molybdite (MoO3), arsenic dopant on a molybdenum site, 25% As-doped by LDA (remark: doubtful) → computed largest spacing between adjacent energy levels near the Fermi level 0.621 eV; vs experimental value: undoped MoO3 (Pnma): optical gap = 3.1 eV (commercial sample, approximate, optical absorption edge)
Hg2Mo2O7 (space group P-1), Cd substituting for Hg (site 2 of 2), 1 in 8 by HSE06 → computed largest spacing between adjacent energy levels near the Fermi level 2.960 eV, computed gap between the highest occupied and lowest unoccupied levels 2.960 eV
2H-Ge by evGW0@r2SCAN → computed largest spacing between adjacent energy levels near the Fermi level 0.334 eV, computed gap between the highest occupied and lowest unoccupied levels 0.334 eV
Hf3TiS7Se (space group Cm, #8), bismuth dopant on a hafnium site (next to 4 S and 2 Se), 1 of 9 replaced by rVV10 → computed largest spacing between adjacent energy levels near the Fermi level 0.475 eV, computed gap between the highest occupied and lowest unoccupied levels 0.000 eV
Ge4SeTe3 (space group Pm, #6), antimony dopant on a selenium site, 1 of 4 replaced by HSE06 → computed largest spacing between adjacent energy levels near the Fermi level 0.445 eV, computed gap between the highest occupied and lowest unoccupied levels 0.000 eV
radium yttrium osmium oxide (Ra2YOsO6) (space group I4/mmm, #139) by r2SCAN+rVV10 (remark: not the ground state) → computed largest spacing between adjacent energy levels near the Fermi level 0.630 eV, computed gap between the highest occupied and lowest unoccupied levels 0.630 eV
Ag2BC11F10 (space group Cm, #8), two solute atoms near each other by rVV10 → computed largest spacing between adjacent energy levels near the Fermi level 1.886 eV, computed gap between the highest occupied and lowest unoccupied levels 0.994 eV
cesium tin mercury telluride (Cs2SnHg2Te4) (space group P-1, #2), neutral antisite mercury on the tin sublattice, 36-atom supercell by HSE06 → computed largest spacing between adjacent energy levels near the Fermi level 1.007 eV, computed gap between the highest occupied and lowest unoccupied levels 1.007 eV
AcOBr (space group P4/nmm), Se substituting for Br, 6.25% Se by r2SCAN → computed largest spacing between adjacent energy levels near the Fermi level 3.429 eV, computed gap between the highest occupied and lowest unoccupied levels 0.764 eV
scandium titanium copper oxide (Sc11Ti2Cu13O26) (space group P-1, #2), two solute atoms near each other by r2SCAN → computed largest spacing between adjacent energy levels near the Fermi level 1.528 eV, computed gap between the highest occupied and lowest unoccupied levels 0.669 eV
Pb6Se5Te (space group Pmmm, #47), neutral antisite tellurium on the selenium sublattice (site 3 of 3), 24-atom supercell by LDA → computed largest spacing between adjacent energy levels near the Fermi level 0.270 eV, computed gap between the highest occupied and lowest unoccupied levels 0.270 eV
Sr2Cd11C13N26 (space group P-1), close pair by HSE06 → computed largest spacing between adjacent energy levels near the Fermi level 3.691 eV, computed gap between the highest occupied and lowest unoccupied levels 3.691 eV, pair binding energy (negative = bound) 0.015 eV
InAl3P3As (space group C2, #5), neutral aluminum vacancy defect (next to 1 As and 3 P), 48-atom supercell by HSE06 → computed largest spacing between adjacent energy levels near the Fermi level 0.697 eV, computed gap between the highest occupied and lowest unoccupied levels 0.697 eV, total spin moment per cell 1 μ_B, maximum site-projected spin moment 0.188 μ_B
yttrium scandium nitride (Y2Sc5N7) (space group Immm, #71), zirconium dopant on an yttrium site, 1 of 4 replaced by HSE06 → computed largest spacing between adjacent energy levels near the Fermi level 0.824 eV, computed gap between the highest occupied and lowest unoccupied levels 0.000 eV
Hf2TiGeO8 (space group P2/m), neutral O vacancy (next to 1 Ge and 2 Hf), 24-atom cell by M06-SX → computed largest spacing between adjacent energy levels near the Fermi level 2.647 eV, computed gap between the highest occupied and lowest unoccupied levels 2.647 eV
Be2Zn3SSe4 (space group Cm, #8), neutral beryllium vacancy defect (next to 2 S and 2 Se), 30-atom supercell by HSE06 (remark: doubtful: the moment doesn't fit the electron count, so bands are partly filled on this k-mesh) → computed largest spacing between adjacent energy levels near the Fermi level 3.054 eV, computed gap between the highest occupied and lowest unoccupied levels 0.000 eV, total spin moment per cell 1.25 μ_B, maximum site-projected spin moment 0.327 μ_B
lithium indium selenide (LiInSe2) (space group I4_1/amd, #141) by HSE06 → computed largest spacing between adjacent energy levels near the Fermi level 1.150 eV, computed gap between the highest occupied and lowest unoccupied levels 1.150 eV; vs experimental value: LiInSe2 (Pna21): band gap = 2.83 eV (298 K)
tetragonal PbTiO3 (space group P4mm), Li substituting for Ti, 1 in 6 by HSE06 → computed largest spacing between adjacent energy levels near the Fermi level 1.887 eV, computed gap between the highest occupied and lowest unoccupied levels 0.000 eV
BeSiSb2 (space group I-42d, #122), gallium dopant on a silicon site, 1 of 8 replaced by AK13 → computed largest spacing between adjacent energy levels near the Fermi level 1.116 eV, computed gap between the highest occupied and lowest unoccupied levels 0.000 eV
paratellurite (TeO2), iridium dopant on a tellurium site, 25% Ir-doped by HSE06 (remark: doubtful: the run may have ended in a false, metastable or unconverged electronic or spin state) → computed largest spacing between adjacent energy levels near the Fermi level 1.573 eV, computed gap between the highest occupied and lowest unoccupied levels 0.000 eV; vs experimental value: TeO2 (P41212): optical gap = 3.69 eV (from a Tauc plot for an indirect gap, at room temperature, by diffuse reflectance, on a powder)
ε-GaSe, lithium dopant on a selenium site (site 1 of 2), 1 of 16 replaced by HSE06+D3(BJ) → computed largest spacing between adjacent energy levels near the Fermi level 0.398 eV, computed gap between the highest occupied and lowest unoccupied levels 0.000 eV; vs experimental value: undoped GaSe (P-6m2): band gap = 1.94 eV (band-edge photoluminescence peak)
beryllium cadmium zinc telluride (BeCd3Zn2Te6) (space group P1, #1), neutral zinc vacancy defect (site 2 of 2), 24-atom supercell by optB86b-vdW → computed largest spacing between adjacent energy levels near the Fermi level 1.201 eV, computed gap between the highest occupied and lowest unoccupied levels 0.000 eV
Ba3W2O9 (space group R-3c), Rh substituting for W, 1 in 4 by HSE06 (remark: doubtful) → computed largest spacing between adjacent energy levels near the Fermi level 2.416 eV
strontium silver vanadium oxide (SrAgVO4) (space group P2_1/m, #11), molybdenum dopant on a vanadium site, 1 of 4 replaced by HSE06 (remark: doubtful: it relaxed to a cell whose proportions differ from the given one's by over 8%) → computed largest spacing between adjacent energy levels near the Fermi level 2.573 eV, computed gap between the highest occupied and lowest unoccupied levels 1.282 eV, total spin moment per cell 1 μ_B, maximum site-projected spin moment 0.487 μ_B